First-principles data

KCuCl2 in P4/mmm, on the lattice of AgCuCl2 / WC / theoretical band gap 0.2 eV
gallium aluminum oxide GaAl3O6 in R3, +1.5% equibiaxial strain in (11-20) / HSE06@PBE / theoretical band gap 6.4 eV; vs expt.: GaAl3O6 (alloy, R-3c): band gap 7.88 eV (film, XPS energy-loss onset)
monoclinic InGaO3 in C2/m / SevenNet-0 (machine-learned potential) / formation energy -1.8 eV per atom
barium strontium zirconium oxide BaSrZr2O6 in Amm2 / PBEsol / theoretical band gap 3.2 eV
platinum(IV) selenide (PtSe2), sheet / RPBE / mean in-plane Young's modulus of the sheet 61.52 N/m
C15 NaAu2 / vdW-DF-cx (remark: without LO-TO splitting) / highest zone-center phonon 224 cm⁻¹
MgZnSiGeO6 in R3, +3% equibiaxial strain in (0001) / PBE / mean in-plane stress, positive in tension 12.79 GPa
MnBO3 in R-3 / PBEsol / magnetic moment 0.2 μB per atom